DFT results

C1 Ge3 Si2 (Imm2) was studied in SevenNet-0 (machine-learned potential) (remark: doubtful: it relaxed to a cell whose proportions differ from the given one's by over 8%), where its volume equals 18 Å³/atom.
Mg2LiAg (Fm-3m) was studied in MACE-MPA-0 (machine-learned potential), where its volume equals 19 Å³/atom.
Ag1 Pt1 (P4/mmm) (1:1 superlattice) was studied in PET-OMAD-S (machine-learned potential), where its volume equals 16 Å³/atom.
Within GGA-PBEsol, YFe2Ga2C (P4/mmm) (-3% biaxial strain in the (001) plane) is found to have a volume of 13 Å³/atom.
Within r²SCAN, Fe1 Ni2 Te4 (C2/m) (at 10 gigapascals) is found to have a volume of 18 Å³/atom.
When unstrained VB2 (P6/mmm) is measured, the volume is 7.82 Å³/atom (diffraction). Within MACE-MPA-0 (machine-learned potential), AlB2-type VB₂ (P6/mmm) (uniaxial strain ε = -1.5% along [0001]) is found to have a volume of 8 Å³/atom.
As1 Pt1 Rh1 (F4̄3m) was studied in PET-OMat-S (machine-learned potential), where its volume equals 17 Å³/atom.
Ge1 I1 K1 O6 (P312) was studied in optB88-vdW, where its volume equals 15 Å³/atom.
Within rigid-ion Morse (force field), Mn1 O3 Sr2 (Immm) (uniaxial strain ε = +0.5% along [010]) (remark: doubtful: it relaxed to a cell whose proportions differ from the given one's by over 8%) is found to have a volume of 16 Å³/atom.
Nb6Cr (C2/m) (+1% uniaxial strain along [100]) was studied in r²SCAN, where its volume equals 17 Å³/atom.
Within HSE, Cu5 Pt2 Rh1 (I4/mmm) is found to have a volume of 13 Å³/atom.
Experimentally, unstrained CuInS2 (I-42d) has a volume of 21.04 Å³/atom (diffraction). CuAu-ordered CuInS₂ ((001)-plane biaxial strain: -1%) was studied in HISS, where its volume equals 21 Å³/atom.
As measured, ZrNi2Ga (Fm-3m) has a volume of 14.21 Å³/atom (diffraction). L21 ZrNi₂Ga was studied in HSE, where its volume equals 14 Å³/atom.
Co1 Ni1 Sn2 (P3̄m1) was studied in DFT-LDA, where its volume equals 16 Å³/atom.
Hf1 In1 Ti1 (P4/nmm) was studied in HISS, where its volume equals 21 Å³/atom.
Co2 Ni1 Pt1 (I4/mmm) ((100)-plane biaxial strain: -3%) was studied in GGA-PBEsol, where its volume equals 11 Å³/atom.
Au3 Ge1 La1 (Cm) was studied in PET-OMat-S (machine-learned potential), where its volume equals 22 Å³/atom.
Within r²SCAN, Ba3 In4 O9 (R3̄) is found to have a volume of 15 Å³/atom.
Within GGA-PBEsol, Al2 In1 P3 (Imm2) is found to have a volume of 22 Å³/atom.
As1 Cl4 Sb3 Te4 (Cm) was studied in SCAN+rVV10, where its volume equals 31 Å³/atom.
Hf1 P2 Sc1 (P4/mmm) was studied in DFT-LDA, where its volume equals 17 Å³/atom.
MgZn5O6 (P-3m1) (at 3 GPa) was studied in rigid-ion Morse (force field), where its volume equals 9 Å³/atom.
Ag1 Au1 La1 Pt1 (R3m) was studied in PET-MAD-S 1.6 (machine-learned potential), where its volume equals 22 Å³/atom.
Ba1 Na1 Sb1 (P4/nmm) was studied in r²SCAN, where its volume equals 36 Å³/atom.
Pb3 S1 Se2 Sn1 Te1 (Pmm2) was studied in optB88-vdW, where its volume equals 32 Å³/atom.
In5P4As (I-4m2) was studied in r²SCAN, where its volume equals 26 Å³/atom.
ordered Mg₀.₇₅Zn₀.₂₅Te (Cm) was studied in BEEF-vdW, where its volume equals 34 Å³/atom.
Within GGA-PBEsol, Sr2TaO4 (I4/mmm) (at 2 GPa) is found to have a volume of 14 Å³/atom.
Within r2SCAN+rVV10, I2 O4 Pb3 Se1 (Amm2) is found to have a volume of 22 Å³/atom.
Co1 Fe1 Sc1 Zr1 (P4mm) was studied in r²SCAN, where its volume equals 15 Å³/atom.
Within MACE-MPA-0 (machine-learned potential), ordered PbZr₀.₅Ti₀.₅O₃ (Cm) is found to have a volume of 14 Å³/atom.
ordered Ga₀.₅Al₁.₅PBi (R3m) was studied in DFT-LDA, where its volume equals 25 Å³/atom.